EuGaSn (P63/mmc): theory against experiment

Volume. Calculations give 26.76 Å³/atom with DFT (r2SCAN). Measurements give 26.69 Å³/atom (292 K, diffraction).